Simulation summary

At the DFT (PBE) level, a C-on-N substitution (C_N) (next to 2 In and 4 Sc) in ordered Sc0.5In0.5N in P4/mmm, tetragonal (1 in 16) (remark: doubtful) shows a cell spin magnetic moment of 0.115 Bohr magnetons and a largest on-site spin moment of 0.035 Bohr magnetons.
At the DFT (PBEsol) level, a neutral Na antisite on the In site (Na_In) in Ag1 In2 Na3 in Fd-3m, cubic (24-atom cell, from the pure elements) (remark: doubtful) shows an energy of formation of 0.57 eV.
According to RPBE, an ultrathin sheet of α-germanium monoselenide (3 layers) has a conduction band minimum below the vacuum level of 3.43 eV. In experiments on GeSe (Pnma), the electron affinity is 4.27 eV (ionisation energy less the band gap).
According to PET-OMat-S (machine-learned potential), the (101) surface of BaMn2P2 in I4/mmm (7.2 Å film) has a surface energy of 1.07 J m⁻².
At the revTPSS level, F1 H1 Hf1 Te1 in Pmmm, orthorhombic (remark: doubtful: it includes the strain energy of another functional's geometry) shows an alloy formation enthalpy from the P4/mmm parent compounds HfTeF2 and HfTeH2 of -9.537 meV atom⁻¹.
According to r2SCAN meta-GGA, the (11-20) surface of NaLiCl2 in R-3m (11.3 Å film) has an E_vac − E_VBM of 6.78 eV.
At the HSE06@PBE level, the (11-20) surface of Cl1 Mg2 P1 in P-6m2, hexagonal (11.2 Å film) shows a conduction band minimum below the vacuum level of 3.07 eV.
At the DFT (PBE) level, a Co-on-Mn substitution (Co_Mn) in Mn1 Os1 Ti2 in Fm-3m, cubic (1 in 8) shows an a-axis length of 6.089 angstrom, a doped-site bond distance d_avg, averaged over the 8 nearest neighbours of 2.651 angstrom and a relative change in mean atomic volume of -0.228 %.